{"compound": "ilmenite NaSbO3", "space_group": "R-3", "system": "(11-20) surface, 10.7 Å film", "method": "r2SCAN meta-GGA", "ionization energy [eV]": 7.33}
{"compound": "Zr2SnGeO8", "space_group": "I-42m", "method": "rigid-ion Morse (force field)", "volume [Å³ per atom]": 11.0}
{"compound": "InGa7As7Se", "space_group": "P1", "system": "middle pair", "method": "r2SCAN meta-GGA", "remark": "doubtful: it includes the strain energy of another functional's geometry", "interaction energy of the pair (negative for attraction) [eV]": 0.143}
{"compound": "gold(111) surface", "space_group": "Im-3m", "system": "d_slab = 3.7 Å", "method": "EAM (force field)", "remark": "doubtful", "surface energy [J/m²]": 0.98, "lab value": "Au (Fm-3m): mean surface energy 1.39 J/m² (at melting point)"}
{"compound": "hafnium tungsten oxide HfWO4", "space_group": "P21/c", "system": "(001) surface, d_slab = 10.2 Å", "method": "DFT (PBE)", "remark": "doubtful: it includes the strain energy of another functional's geometry", "surface energy [J/m²]": 0.75}
{"compound": "Zn4TeSSe2", "space_group": "Cm", "method": "PBE+U", "electron effective mass [electron masses]": 0.14}
{"compound": "sodium tantalum niobium oxide Na2TaNbO6", "space_group": "R-3", "system": "(11-20) surface, d_slab = 5.5 Å", "method": "DFT (PBE)", "ionization energy [eV]": 5.95}
{"compound": "Ga2SeS", "space_group": "C2/m", "system": "sheet, 1 layer", "method": "r2SCAN+rVV10", "electron effective mass [electron masses]": 0.20}
{"compound": "magnesium zinc chloride MgZn3Cl8", "space_group": "P1", "method": "LAK", "hole mass (harmonic mean over directions) [m_e]": 1.445}
{"compound": "Si3GeSn2", "space_group": "P3m1", "system": "phosphorus replacing tin (P_Sn) (next to 4 Si), doped with 25% phosphorus", "method": "DFT (PBE)", "lattice constant a [Å]": 4.136, "lattice constant c [Å]": 9.848, "mean distance from the doped site to its 4 nearest neighbours [Å]": 2.390, "change in volume per atom [%]": -6.048}
{"compound": "LuYPCl", "space_group": "R3m", "method": "DFT (PBEsol)", "volume [Å³ per atom]": 21.2}
{"compound": "tantalum boride Ta3B4", "space_group": "Immm", "method": "DFT (PBEsol)", "lattice constant a [Å]": 3.126, "lattice constant b [Å]": 3.272, "lattice constant c [Å]": 13.98, "lab value": "a = 3.133 Å (on the paper's own axes)"}
{"compound": "iridium molybdenum oxide IrMoO5", "space_group": "Amm2", "system": "(110) surface, d_slab = 6.8 Å", "method": "SCAN", "remark": "doubtful: it includes the strain energy of another functional's geometry", "surface energy [J/m²]": 1.15}
{"compound": "magnesium zinc cadmium oxide MgZn2Cd3O6", "space_group": "Cm", "method": "DFT (PBE)", "electron effective mass [electron masses]": 0.12}
{"compound": "Cd4Se3S", "space_group": "Pm-3m", "method": "LDA (VWN)", "density of states within about 0.4 eV of the Fermi level [states/eV per atom]": 0.180}
{"compound": "Cd2SeTe", "space_group": "P3m1", "system": "bismuth replacing tellurium (Bi_Te), 1/9 substitution", "method": "r2SCAN+D3(BJ)", "remark": "doubtful: it includes the strain energy of another functional's geometry", "substitution energy [eV]": 2.15}